Computed values

Task: estimate the r2SCAN result for TaTiC2 (R-3m, No. 166).
Answer: maximum phonon frequency ω_max at the Gamma point (no NAC) 732 cm-1

Q: What does r²SCAN+U give for Fr7Ni2Cl11 (C2/m)?
A: The mean atomic volume is 37.1 Å3/atom.

Q: What does r2SCAN give for Ca2BiO4 (Pbam)?
A: The heat of formation is -2.33 eV/atom.

Task: estimate the r2SCAN result for PtFe3 (P6_3/mmc, No. 194).
Answer: decomposition energy (negative if stable) 91 meV/atom and N(EF) 0.72 per eV per atom

Task: estimate the r²SCAN+rVV10 result for Th2BaTeSe4 (Pmc2_1, No. 26).
Answer: heat of formation -2.02 eV/atom

Q: What does r2SCAN give for La2CI2 (R-3m, No. 166)?
A: The density is 5.51 g/cm³ and the atomization energy per atom is 4.70 eV/atom.

Task: estimate the PBEsol result for Ru2NbZrAs2 (P-4m2, No. 115).
Answer: heat of formation -0.54 eV/atom

Q: What does the free ion's multiplets give for CeOCl (cerium oxychloride) (P4/nmm, No. 129)?
A: The μ_eff (free f ion, 300 K) is 2.6 μB.

Task: estimate the r2SCAN result for CrThAsN (P4/nmm, No. 129).
Answer: heat of formation -1.28 eV/atom

Q: What does HSE06 give for InF3 (R-3c)?
A: The computed smallest direct gap is 6.48 eV.
When InF3 (R-3c) is measured, the band gap is 8.2 eV.

Q: What does r²SCAN+rVV10 give for CrCs4SiP4 (P-1, No. 2)?
A: The largest atomic magnetic moment is 1.94 μB, the saturation magnetization is 0.00 T and the FM stabilisation energy against the most favourable competing order is -22 meV per magnetic atom.

Q: What does r2SCAN give for Cu2BeBr4 (I-42m)?
A: The mean atomic volume is 23.8 Å3/atom.

Task: estimate the r²SCAN+rVV10 result for B1 lutetium monotelluride.
Answer: mean atomic volume 27.1 Å3/atom
Experimentally, LuTe (Fm-3m) has a volume of 26.48 Å³/atom (diffraction).

Task: estimate the r2SCAN result for Pd3Pt3Sn2Si (P-62m).
Answer: heat of formation -0.60 eV/atom

Task: estimate the HSE06 result for In3KS4 (Cm, No. 8).
Answer: computed smallest direct gap 2.67 eV

Q: What does r2SCAN give for CoGa2S4 (I-4)?
A: The magnetization M is 0.00 Bohr magnetons per atom.

Q: What does HSE06 give for NiPS (P21)?
A: The computed smallest direct gap is 1.73 eV.

Task: estimate the HSE06 result for InBa2AgTe4 (I-42m, No. 121).
Answer: computed band-gap energy 1.76 eV

Q: What does rev-vdW-DF2 give for SOCl2 (thionyl dichloride) (P-1, No. 2)?
A: The magnetization M is 0.00 Bohr magnetons per atom.

Q: What does r2SCAN give for Pb2Ag5O6 (C2/m, No. 12)?
A: The N(EF) is 0.18 per eV per atom.

Task: estimate the r²SCAN+U result for CoWO4·H2O (C2/m, No. 12).
Answer: donor d-state share of the VB top or acceptor d-state share of the CB bottom (whichever is smaller) 71 %

Task: estimate the r²SCANh result for La2AlO3N (I4mm).
Answer: mean atomic volume 12.9 Å3/atom

Task: estimate the r2SCAN result for Heusler InCu2Lu.
Answer: density 10.12 g/cm³, decomposition energy (negative if stable) 39 meV/atom, atomization energy per atom 3.98 eV/atom and N(EF) 0.33 per eV per atom

Task: estimate the PBE result for trigonal magnesium bismuthide.
Answer: computed band-gap energy 0.00 eV
When Mg3Bi2 (amorphous) is measured, the optical gap is 0.42 eV (film, annealed at 200 K, 40.4 at.% Bi, optical absorption).

Task: estimate the r2SCAN result for MoPO4 (Cmcm, No. 63).
Answer: mean atomic volume 11.6 Å3/atom

Task: estimate the r2SCAN result for NaLa3Fe4O12 (I4/mmm).
Answer: density 6.18 g/cm³, decomposition energy (negative if stable) 4 meV/atom, atomization energy per atom 5.74 eV/atom and N(EF) 0.09 per eV per atom

Q: What does r2SCAN give for Ge3N4 (P3m1)?
A: The heat of formation is 0.27 eV/atom.
When Ge3N4 (phase not stated) is measured, the formation enthalpy is -67 kJ/mol (298 K).

Task: estimate the PBE result for RbInTe2 (C2/c).
Answer: heat of formation -0.70 eV/atom

Q: What does PBE give for Mn3MoB4 (Pm, No. 6)?
A: The computed band-gap energy is 0.00 eV.

Q: What does r2SCAN give for Mn2Rh2B (P4/mmm)?
A: The magnetization M is 0.19 Bohr magnetons per atom.

Q: What does r²SCAN+U give for V2MnO7 (P6_3/m, No. 176)?
A: The density is 2.95 g/cm³ and the decomposition energy (negative if stable) is 3 meV/atom.

Task: estimate the r2SCAN result for V2Ti2LiO6 (C2, No. 5).
Answer: magnetization M 0.09 Bohr magnetons per atom